crystal, space group, method, remark, ω_max(Γ) [cm^-1], lab value
LaGaTe2 (lanthanum gallium telluride), #11, r²SCANh, without LO-TO splitting, 190, -
Ba3O6Se, #148, r²SCANh, without LO-TO splitting, 721, -
YAB (YAB), -, r²SCANh, without LO-TO splitting, 1367, "highest zone-centre phonon = 1353 cm⁻¹ (powder, IR absorption in KBr)"
AlGeTe3, #162, r²SCAN+D4, without LO-TO splitting, 294, -